[PBE0@PBE] PPb, sheet: calculated electronic band gap = 1.59 eV
[GGA-PBE] YSc2N3 in P-3m1 (remark: doubtful): elastic constant C44 = 131.0 GPa, Hill-averaged Poisson ratio = 0.202, longitudinal acoustic velocity (polycrystalline average) = 8.606 km s⁻¹, vt (polycrystal) = 5.259 km s⁻¹, Debye temperature from elastic wave velocities = 743.3 K
[PET-OMat-S (machine-learned potential)] gamma-CuTi in P4/nmm: atomic volume = 14.3 Å³/atom; vs lab value: volume = 14.22 Å³/atom (diffraction)
[MACE-MPA-0+D3(BJ) (machine-learned potential)] In₃NaP₄Sr in P-43m (remark: without LO-TO splitting): ω_max(Γ) = 367 cm⁻¹
[GFN1-xTB (tight binding)] zinc-blende CSi, +1.5% biaxial strain in the (111) plane: calculated electronic band gap = 1.87 eV; vs lab value: unstrained CSi (3C, zincblende, F-43m): band gap = 2.4 eV (298 K)
[GGA-PBEsol] SSeSn₂ in R-3m: enthalpy of formation = -0.45 eV atom⁻¹
[GGA-PBEsol] GeHfIn₄O₁₄Si₂ in Cm: atomic volume = 13.0 Å³/atom
[rVV10] O₆PbSrTi₂ in P4mm, -1.5% uniaxial strain along [110]: calculated electronic band gap = 1.75 eV; vs lab value: Pb0.5Sr0.5TiO3 (alloy): optical gap = 3.55 eV (film)
[GGA-PBEsol] GeIrPtSi in Pmn2₁: atomic volume = 15.1 Å³/atom
[PBE+D3(BJ)] As₂Cl₂MoTa in Cm, -2.4% uniaxial strain along [001]: maximum first-shell bond length around chlorine = 2.493 angstrom, average strain perpendicular to the loading direction = 0.447 %
[PBE+D3(BJ)] Al₃Sb in I4/mmm: Fermi-level density of states = 0.469 states/eV per atom, mean Fermi velocity ⟨vF⟩ = 11.98 10⁵ m/s, elastic constant C11 = 64.99 GPa, elastic constant C12 = 77.71 GPa, elastic constant C13 = 61.67 GPa, elastic constant C33 = 59.58 GPa
[GGA-PBEsol] AlAs, on the lattice of AlP: electron band mass = 0.29 mₑ; vs lab value: unstrained AlAs (zinc blende, F-43m): electron mass = 0.71 m_e (density-of-states)
[DFT-LDA] Al₂As₃Ga in Imm2, at 6 GPa (remark: doubtful): electron band mass = 0.30 mₑ
[GGA-PBEsol] ILaS₄Sc₂ in P4/mmm: enthalpy of formation = -1.83 eV atom⁻¹
[HSE06@PBE] Cl₅Na₃Zn in I4/mcm: calculated lowest direct bandgap = 5.153 eV
[GGA-PBEsol] CaHf₂O₆Sr in Amm2: enthalpy of formation = -3.39 eV atom⁻¹